Simulation summary

Task: estimate the HSE06 result for Pb7Gd3 (space group Cmmm).
Answer: formation energy -0.43 eV/atom

Task: estimate the r2SCAN+D3(BJ) result for 1T-PdS2.
Answer: formation energy -0.31 eV/atom
Measurements on PdS2 (Pbca) find a formation enthalpy of -81.2 kJ/mol, or -0.281 eV/atom (298 K).

Task: estimate the optB88-vdW result for Pt4Ni5 (space group I4/mmm).
Answer: net magnetic moment 0.48 μB/atom

Q: What does SevenNet-l3i5 (machine-learned potential) give for NiNb2 (space group P4/nmm)?
A: The formation energy is -0.12 eV/atom.

Q: What does r2SCAN+rVV10 give for In3Ir4Fe (space group P4/mmm)?
A: The net magnetic moment is 0.55 μB/atom.

Task: estimate the PBEsol result for PbCs2F2Br4 (space group I4/mmm).
Answer: volume 33.0 Å³/atom

Q: What does vdW-DF2 give for SnZrS2Te2 (space group P-3m1)?
A: The volume is 30.0 Å³/atom.

Task: estimate the LDA result for CSe2 (space group Pa-3).
Answer: volume 25.8 Å³/atom

Q: What does PBEsol give for TaTiGe2Si2 (space group F222) (remark: without LO-TO splitting)?
A: The highest zone-center phonon frequency is 375 cm-1.

Q: What does PBEsol give for Rh4CoSrP2 (space group Immm)?
A: The lattice constant a is 3.795 Å, the lattice constant b is 6.750 Å, the lattice constant c is 9.255 Å, the density is 8.687 g/cm³ and the mean distance to the nearest neighbour is 2.354 Å.

Q: What does PBEsol+DMFT give for MoB3 (space group R-3m)?
A: The largest lasting moment of a d shell in the paramagnet is 0.069 μB, the largest instantaneous moment of a d shell is 1.715 μB and the mass enhancement of the quasiparticles is 1.064.

Task: estimate the r2SCAN+D3(BJ)-ATM result for C10H8N2S (space group P-1).
Answer: calculated smallest direct gap 3.420 eV

Q: What does PBEsol give for Al4Pd3AgSr2 (space group P-4m2)?
A: The volume is 20.1 Å³/atom.

Task: estimate the PBEsol result for U2N2Te (space group P-3m1).
Answer: lowest optical phonon at the zone centre (negative if imaginary) 101.7 cm⁻¹

Task: estimate the r²SCAN result for Fe3GeO4 (space group I-42m) (at 6 gigapascals) (remark: not the ground state).
Answer: change in volume -3.911 %

Q: What does vdW-DF-C09 give for InB3P3As (space group Cm)?
A: The density of states within about 0.2 eV of the Fermi level is 0.044 states/eV per atom.

Task: estimate the rev-vdW-DF2 result for Nb2Te9 (space group C2/c).
Answer: formation energy -0.26 eV/atom

Task: estimate the HSE06+D3(BJ) result for C10H8Cl2F2N2Pt (space group P-1) (at 1 gigapascals).
Answer: volume 10.9 Å³/atom
As measured, C10H8Cl2F2N2Pt (P-1) at ambient pressure has a volume of 11.95 Å³/atom (150 K, diffraction).

Q: What does r²SCAN give for HgIn4Te3 (space group Cmmm)?
A: The volume is 30.1 Å³/atom.

Task: estimate the TM result for InFe2Hf2 (space group P4/mbm) (remark: doubtful: it includes the strain energy of another functional's geometry).
Answer: formation energy -0.19 eV/atom

Task: estimate the r²SCAN result for Fe5Co (space group Amm2) (remark: doubtful: it relaxed to a cell whose proportions differ from the given one's by over 8%).
Answer: volume 11.9 Å³/atom

Task: estimate the HSE06 result for AlAu5 (space group Pmmn) (remark: doubtful).
Answer: density of states within about 0.4 eV of the Fermi level 0.221 states/eV per atom

Task: estimate the WC result for HgAgPS2O2 (space group C2).
Answer: mean electron effective mass 0.32 m_e

Task: estimate the PBEsol result for Ti3Co3RuAl (space group C2221).
Answer: longest distance from Co to its first shell of neighbours 3.005 Å

Q: What does r2SCAN+D3(BJ) give for CdN3 (space group P2_1/c) (at 4 gigapascals)?
A: The volume is 13.4 Å³/atom.

Q: What does HSE06 give for Pt2SnSe6 (space group C2/m)?
A: The calculated band gap is 1.02 eV.

Task: estimate the PBEsol result for Ta2ZrSiC4 (space group P3m1).
Answer: formation energy 0.00 eV/atom

Task: estimate the r²SCAN result for InMn (space group P4/mmm).
Answer: density of states within about 0.2 eV of the Fermi level 0.616 states/eV per atom, mean Fermi velocity 4.916 10⁵ m/s, spin polarisation near the Fermi level -41.89 %, shear modulus (Hill average) 35.31 GPa, Young's modulus (Hill average) 86.89 GPa and elastic constant C11 99.18 GPa

Q: What does r²SCAN give for HfZr2SiC4 (space group P3m1)?
A: The volume is 14.8 Å³/atom.

Q: What does EAM (force field) give for Cu2Ag (space group C2/m)?
A: The lowest optical phonon at the zone centre (negative if imaginary) is 52.33 cm⁻¹.

Q: What does rev-vdW-DF2 give for Hf2NbTe6 (space group P-31m) (P-31m order with 67% unlike pairs)?
A: The volume is 28.3 Å³/atom.

Task: estimate the r²SCAN result for PtZrMg (space group P-62m).
Answer: volume 18.9 Å³/atom